Formula; Space group; System; Functional; Result; experiment
VMoS5; I4mm; at 2 GPa; PBE; "length of lattice vector a 6.219 Å; unit-cell parameter c 10.63 Å; crystal density 2.482 g/cm^3; mean NN distance 2.189 Å; distance from sulfur to the closest atom in its first coordination shell 2.120 Å; longest S bond length in the first coordination shell 2.287 Å"; -
chalcopyrite AgAlSe2; -; -3% equibiaxial strain in (110); PBE; "length of lattice vector a 6.030 Å; unit-cell parameter c 10.79 Å; crystal density 4.965 g/cm^3; mean NN distance 2.457 Å; distance from aluminum to the closest atom in its first coordination shell 2.396 Å; longest Al bond length in the first coordination shell 2.414 Å"; "unstrained AgAlSe2 (I-42d): a = 5.968 Å; unstrained AgAlSe2 (chalcopyrite, I-42d): density 5.07 g/cm³ (X-ray)"
YScInN3; C2/m; -; r2SCAN; "length of lattice vector a 10.43 Å; cell parameter along the b axis 4.723 Å; unit-cell parameter c 6.680 Å; crystal density 6.187 g/cm^3; mean NN distance 2.293 Å; β (conventional cell) 108.6 deg"; -
TiTaSi4; Amm2, no. 38; [010] axis strained uniaxially by -0.5%; PBEsol; "length of lattice vector a 3.578 Å; cell parameter along the b axis 3.510 Å; unit-cell parameter c 13.60 Å; crystal density 6.632 g/cm^3; mean NN distance 2.500 Å; distance from tantalum to the closest atom in its first coordination shell 2.606 Å"; -
MgZnO2; P3m1, no. 156; [11-20] axis strained uniaxially by -0.75%; PBE; "length of lattice vector a 3.298 Å; unit-cell parameter c 15.69 Å; crystal density 4.121 g/cm^3; mean NN distance 1.994 Å; distance from magnesium to the closest atom in its first coordination shell 1.980 Å; longest Mg bond length in the first coordination shell 2.002 Å"; -
Pt3In2; P63/mmc, no. 194; [0001] axis strained uniaxially by -2.25%; PBEsol; "length of lattice vector a 5.607 Å; unit-cell parameter c 13.42 Å; crystal density 14.82 g/cm^3; mean NN distance 2.725 Å; distance from indium to the closest atom in its first coordination shell 2.705 Å; longest In bond length in the first coordination shell 2.880 Å"; unstrained Pt3In2 (hexagonal Pt3Tl2 type, P63/mmc): a = 5.576, c = 13.692 Å (300 K, x-ray powder diffraction)
Cs3MnZn2F9; P63/mmc, no. 194; -; PBE+U; "length of lattice vector a 6.246 Å; unit-cell parameter c 15.07 Å"; -
zincblende HgSe; -; -; r2SCAN; "length of lattice vector a 6.184 Å; crystal density 7.854 g/cm^3; mean NN distance 2.678 Å; distance from mercury to the closest atom in its first coordination shell 2.678 Å; longest Hg bond length in the first coordination shell 2.678 Å"; a = 6.07 Å (zinc blende, 300 K), density 8.25 g/cm³ (sphalerite)